TM run on HfNiSi2 in P4/nmm (remark: doubtful: it includes the strain energy of another functional's geometry) finished: E_f = -0.7 eV/atom
LDA run on Ti4As3 in I-43d, neutral native titanium interstitial, 28-atom supercell, As-rich conditions (remark: doubtful: it includes the strain energy of another functional's geometry) finished: defect formation energy = 3.9 eV
HSE06 run on delafossite CuGaO2 in R-3m, Mn substituting for Cu, 25% Mn (remark: doubtful: the moment doesn't fit the electron count, so bands are partly filled on this k-mesh) finished: calculated widest gap in the density of states around E_F = 1.312 eV, calculated ε(lowest unoccupied) − ε(highest occupied) = 0.000 eV, cell spin magnetic moment = 4.25 μ_B, maximum local spin moment = 3.797 μ_B; vs measured: undoped CuGaO2 (R-3m): band gap 2.55 eV (powder, optical absorption)
r2SCAN run on LaBiO2Se in P21/m finished: average volume per atom = 21 Å³ per atom
DD-RSH-CAM run on RbAg2AuSe2 in C2/m finished: calculated energy band gap = 3.5 eV
HSE06 run on K2TiO3 in Cmcm, substitutional vanadium on the titanium site, site fraction 1/6 finished: a-axis lattice constant = 10.08 Å, unit-cell edge length b = 6.959 Å, c = 5.440 Å, average distance from the dopant site to its 5 nearest neighbors = 1.884 Å, volumetric strain based on volume per atom = -0.470 %
rev-vdW-DF2 run on Hf2VPtSe6Te2 in Pm finished: net magnetization = 0.1 μB/atom
optB88-vdW run on RhGa4 in P-421c, (001) surface, 9.7 Å film finished: E_vac − E_F = 4.5 eV
HSE06 run on K2MgSnTe4 in I-42m finished: calculated widest gap in the density of states around E_F = 1.767 eV, calculated ε(lowest unoccupied) − ε(highest occupied) = 1.767 eV
PBEsol run on Cu3Al4 in R-3m finished: calculated energy band gap = 0.0 eV
HSE06 run on Mg2ZnO3 in Ama2, substitutional chlorine on the oxygen site (site 1 of 3), site fraction 1/12 finished: calculated widest gap in the density of states around E_F = 3.429 eV, calculated ε(lowest unoccupied) − ε(highest occupied) = 0.000 eV
PBEsol run on SrCo2Sb2 in I4/mmm, (101) facet, 4.0 Å thick film finished: E_surf = 0.9 J m⁻²
r2SCAN0 run on β-InSe in P63/mmc, Te substituting for In, 1 in 16 finished: calculated widest gap in the density of states around E_F = 1.905 eV, calculated ε(lowest unoccupied) − ε(highest occupied) = 1.905 eV, cell spin magnetic moment = 1 μ_B, maximum local spin moment = 0.361 μ_B; vs measured: undoped InSe (P63/mmc): band gap 1.28 eV
PBEsol run on rock-salt SnAs in Fm-3m, neutral H interstitial, 32-atom cell finished: N(E) within ~0.4 eV of E_F = 0.346 states/eV per atom
HISS run on Fr2SnI4, (100)-cut slab, thickness ≈ 12 Å, indices referred to the ordered cell, Cl substituted for the outermost I finished: calculated energy band gap = 2.4 eV
r2SCAN0 run on Ca2LaInSe4 in P2/m finished: calculated energy band gap = 1.2 eV
r2SCAN run on ordered BeHg0.5Zn0.5S2 in Cm finished: orientationally averaged effective hole mass (harmonic average) = 0.540 m_0
PBEsol run on KGdS2 in R-3m, (11-20) facet, 6.1 Å thick film finished: maximum local spin moment = 6.924 μ_B
PBEsol run on Ga2AlBP4 in P3m1, neutral phosphorus-on-aluminum antisite defect, 32-atom simulation cell (remark: doubtful) finished: cell spin magnetic moment = 0.209 μ_B, maximum local spin moment = 0.037 μ_B
r2SCAN run on CoPt2Ni2Si4 in P3m1, (11-20) facet, 7.8 Å thick film finished: average nearest-neighbor distance = 2.277 Å, film thickness t from the outermost nuclear positions = 6.326 Å, minimum interatomic distance = 2.202 Å
LDA run on Ca5Pd2 in C2/c, (001) facet, 3.8 Å thick film (remark: doubtful: it includes the strain energy of another functional's geometry) finished: E_surf = 0.7 J m⁻²
PET-OMAD-S (machine-learned potential) run on Sc3PtC in Imma, neutral platinum-site vacancy, 30-site supercell, all Δμ = 0 relative to the elemental phases finished: defect formation energy = 2.7 eV
r2SCAN+SOC run on WCo2Ni in P4/mmm, Pd substituting for Ni, 1 in 8 (remark: doubtful: the average over energy may be far from the value at the Fermi level itself, and can even change the other way) finished: N(E) within ~0.4 eV of E_F = 0.818 states/eV per atom
PBEsol run on TiSi2-type RuAl2, (001) facet, 6.6 Å thick film finished: E_vac − E_F = 4.5 eV